Simulation summary

Formula  Symmetry  Case  Theory  Remark  Result  experimental value
HfSi  Fm-3m  -  r2SCAN+rVV10  doubtful: it includes the strain energy of another functional's geometry  ΔEf -0.61 eV/atom  HfSi (Pnma): formation enthalpy -34 kcal/mol (298 K, listed as formation energy)
NiCu  No. 221  -  PBEsol+DMFT  -  maximum long-time d-shell magnetic moment in the paramagnetic phase 0.266 Bohr magnetons; maximum equal-time d-shell moment 0.991 Bohr magnetons; quasiparticle mass enhancement factor m*/mb 2.046  -
ordered Sc0.25Ga0.25Al0.5N  No. 111  -  DFT (PBEsol)  -  elastic-constant Debye temperature TD 643.9 K  -
cadmium(II) selenide (CdSe)  No. 136  [110], [001] shear strain component = +2.4%  SCAN  -  E_strain 0.122 meV/atom; shear stress σs 0.272 GPa  -
HfRuIrAl  No. 216  -  DFT (r2SCAN)  -  Hill shear modulus 131.8 GPa; Hill-averaged Young's modulus 333.0 GPa; C11 419.8 GPa; C12 141.5 GPa; C44 127.2 GPa  -
Mo2Pb3Sb  No. 42  in the Mo2Sn3Sb lattice  hybrid DFT (HSE06)  -  calculated electronic band gap 0.00 eV  -
BaSr3Te4  P4/mmm  -  rev-vdW-DF2  -  bulk elastic modulus 36 GPa  -
ordered ZrS0.5SeTe0.5  No. 6  +0.8% [001] uniaxial strain  rVV10  without LO-TO splitting  highest phonon wavenumber at q = 0 (without LO–TO splitting) 282 cm-1  -
ordered Ba0.5Sr0.5ZnGe  No. 164  -  DFT (PBEsol)  -  C33 63.03 GPa; C44 33.35 GPa; direction-averaged ωp 2.099 eV; Drude ħω_p (ab-plane component) 2.465 eV; bulk resistivity × MFP, directional mean 51.79 10⁻¹⁶ Ω m²; ρλ figure of merit for basal-plane transport 39.11 10⁻¹⁶ Ω m²  -
P  R-3m  at 2 GPa  HSE06+D3  without LO-TO splitting  highest phonon wavenumber at q = 0 (without LO–TO splitting) 630 cm-1  P (orthorhombic A17 black phosphorus, Cmce) at ambient pressure: highest zone-centre phonon 467 cm⁻¹ (Raman)
lanthanum oxytelluride (La2O2Te)  No. 139  +1.5% [110] uniaxial strain  DFT (r2SCAN)  without LO-TO splitting  highest phonon wavenumber at q = 0 (without LO–TO splitting) 420 cm-1  -
NaY2AgSe4  No. 10  -  PET-OMAD-S+D3(BJ) (machine-learned potential)  -  ΔEf -1.44 eV/atom  -